Computed values

We ran GW (G0W0@PBEsol) on orthorhombic ordered Hf₀.₅Zr₀.₅O₂ (Pmmn) (+1.5% biaxial strain in the (001) plane) and found that its calculated bandgap is 5.61 eV.

When MnO (I-4m2) (+1.5% biaxial strain in the (001) plane, other dimensions held) is calculated with PBE+U, the calculated bandgap is 0.87 eV. When unstrained MnO (Fm-3m) is measured, the band gap is 4.1 eV (powder, O K-edge x-ray emission and absorption).

We ran HSE03 on monoclinic Sc₅AlN₆ (P2/m) and found that its calculated bandgap is 0.93 eV.

When rhombohedral AgCu₄NiSn₂ (R3m) is calculated with PBEsol, the calculated bandgap is 0.00 eV.

We ran PBEsol on SrAu2S4 (I41/a) and found that its calculated bandgap is 0.82 eV.

We ran HSE06@PBE on rhombohedral GaAlAsSb (R3m) and found that its calculated bandgap is 0.82 eV.

We ran GLLB-SC on orthorhombic ScIn₂GaN₄ (Cmmm) and found that its calculated bandgap is 1.15 eV.

We ran revTPSS on tetragonal PbSnSeTe (P4/mmm) (-2% biaxial strain in the (001) plane) and found that its calculated bandgap is 0.00 eV.

When orthorhombic TiWO₅ (Pmn2₁) is calculated with r2SCAN, the calculated bandgap is 1.48 eV.

We ran PBEsol on orthorhombic PtNiSi₂ (Pmn2₁) (+1.5% uniaxial strain along [010], other dimensions held) and found that its calculated bandgap is 0.00 eV.

When tetragonal SrCaTi₂O₆ (P4mm) is calculated with r2SCAN, the calculated bandgap is 2.29 eV.

We ran r2SCAN on soda niter (NaNO₃) (+0.5% uniaxial strain along [11-20]) and found that its calculated bandgap is 3.56 eV.

When MgHgI4 (P-4m2) is calculated with HSE06@PBE, the calculated bandgap is 2.68 eV.

When trigonal GaScBN₃ (P3m1) is calculated with PBE0, the calculated bandgap is 4.06 eV.

When sulvanite copper niobium sulfide (P4̄3m) is calculated with HSE06, the calculated bandgap is 2.75 eV.

When monoclinic dicopper tin trisulfide (Cm) (Cm order) is calculated with PBEsol, the calculated bandgap is 0.00 eV.

When 1T-SnSSe is calculated with PBE+D3(BJ), the calculated bandgap is 0.75 eV. In experiments on SnSSe (alloy, P-3m1), the band gap is 1.59 eV (nanostructure, diffuse reflectance).

We ran HSE06@PBE on monoclinic sodium bisulphate (P2₁/c) (+3.6% shear strain between [100] and [010]) and found that its calculated bandgap is 7.79 eV.

When tetragonal ordered Hf₀.₂₅Zr₀.₇₅O₂ (I4̄2m) (-1.2% biaxial strain in the (001) plane) is calculated with PBE0, the calculated bandgap is 6.67 eV.

We ran LAK on hexagonal cobalt monoaluminide (P6₃/mmc) and found that its calculated bandgap is 0.00 eV. As measured, CoAl (Pm-3m) has a band gap of 0 eV (metallic, no gap).

When diamond (carbon) (+1.5% biaxial strain in the (001) plane) is calculated with GFN1-xTB (tight binding), the calculated bandgap is 5.48 eV. When unstrained C (diamond, Fd-3m) is measured, the band gap is 5.47 eV (300 K).

We ran PBEsol on gamma-Si3N4 (Fd-3m) (-1.6% biaxial strain in the (110) plane) and found that its calculated bandgap is 3.08 eV. As measured, unstrained Si3N4 (γ, spinel, Fd-3m) has a band gap of 5.05 eV.

When cubic Laves phase YIr₂ (-1% biaxial strain in the (001) plane) is calculated with r2SCAN, the calculated bandgap is 0.00 eV. Experimentally, unstrained YIr2 (Fd-3m) has a band gap of 0 eV (a metal, no gap).

We ran PBE0@PBE on natrite (soda ash) (-1.2% biaxial strain in the (001) plane) and found that its calculated bandgap is 6.48 eV.

We ran r2SCAN+rVV10 on Sr2InTaO6 (P4/mmm) and found that its calculated bandgap is 1.03 eV. Measurements on Sr2InTaO6 (P21/c) find a band gap of 3.84 eV (powder, diffuse reflectance).

We ran LDA on monoclinic In₂GaTe₂S₂ (Pm) (+3% uniaxial strain along [100]) and found that its calculated bandgap is 0.00 eV.

When cubic barium tin oxide (Pm3̄m) (-0.5% uniaxial strain along [111]) is calculated with PBE0@PBE, the calculated bandgap is 3.34 eV. In the lab, unstrained BaSnO3 (perovskite, Pm-3m) shows a band gap of 3.1 eV.

When zinc-blende cadmium(II) sulfide (F4̄3m) (at 4 GPa) is calculated with r2SCAN, the calculated bandgap is 1.56 eV. Measurements on CdS (sphalerite, F-43m) at ambient pressure find a band gap of 2.42 eV (298 K).

When TiO2 (P3121) (+3.6% biaxial strain in the (0001) plane, other dimensions held) is calculated with PBEsol, the calculated bandgap is 3.11 eV. Experiment gives unstrained TiO2 (phase not stated) a band gap of 3.2 eV.

We ran HSE03 on tetragonal Sr₂TiSnO₆ (P4/mmm) and found that its calculated bandgap is 3.20 eV.

We ran HSE06@PBE on a free-standing 2D crystal of PbBi₂Se₄ (+2% uniaxial strain in its plane, at right angles to a shortest lattice vector) and found that its calculated bandgap is 1.28 eV.

We ran PBEsol on defect chalcopyrite CdIn2Te4 (I-4) and found that its calculated bandgap is 0.74 eV. In experiments on it, the band gap is 1.26 eV.